CuGa4AlTe8 (copper gallium aluminum telluride) [P-42m] by DFT (r2SCAN) -> volume 30.5 Å³/atom
bcc Fe [Im-3m], spins parallel by DFT-LDA -> volume 10.4 Å³/atom; vs expt.: Fe (Im-3m): volume = 11.77 Å³/atom (300 K, diffraction)